{"compound": "cubic Sr₂HfSnO₆", "space_group": "No. 225", "method": "r2SCAN", "mean atomic volume [A^3/atom]": 13.6}
{"compound": "cubic Al₂Mo", "space_group": "No. 225", "method": "PBEsol", "mean atomic volume [A^3/atom]": 18.2}
{"compound": "trigonal GaAl₂", "space_group": "No. 164", "system": "-1.5% uniaxial deformation along [0001]", "method": "PET-OMAD-S (machine-learned potential)", "mean atomic volume [A^3/atom]": 16.4}
{"compound": "Si3Sn", "space_group": "P-4m2", "method": "MACE-MPA-0 (machine-learned potential)", "mean atomic volume [A^3/atom]": 24.0}
{"compound": "cubic H₄NBr", "space_group": "No. 215", "method": "r²SCAN+rVV10", "mean atomic volume [A^3/atom]": 10.5, "measured": "volume = 10.67 Å³/atom (diffraction)"}
{"compound": "trigonal GeBi₄Te₇", "space_group": "No. 164", "system": "+2% biaxial strain parallel to (0001)", "method": "GFN1-xTB (tight binding)", "mean atomic volume [A^3/atom]": 29.2}
{"compound": "CeOTe", "space_group": "F-43m", "method": "r²SCAN+D3(BJ)", "mean atomic volume [A^3/atom]": 24.9}
{"compound": "hexagonal La₅Pb₃C", "space_group": "No. 193", "method": "r2SCAN", "mean atomic volume [A^3/atom]": 31.2}
{"compound": "tetragonal Gd₂O₂Te", "space_group": "No. 139", "method": "r2SCAN", "mean atomic volume [A^3/atom]": 19.8, "measured": "volume = 19.67 Å³/atom (diffraction)"}
{"compound": "monoclinic NiAs₂", "space_group": "No. 15", "method": "PBE", "mean atomic volume [A^3/atom]": 18.3, "measured": "NiAs2 (Pnnm): volume = 16.29 Å³/atom (diffraction)"}
{"compound": "orthorhombic HfNb₂VO₈", "space_group": "No. 65", "system": "+0.8% uniaxial deformation along [001]", "method": "PBEsol", "mean atomic volume [A^3/atom]": 11.4}
{"compound": "trigonal W₂SnReS₈", "space_group": "No. 156", "method": "PBE+D3(BJ)", "mean atomic volume [A^3/atom]": 18.5}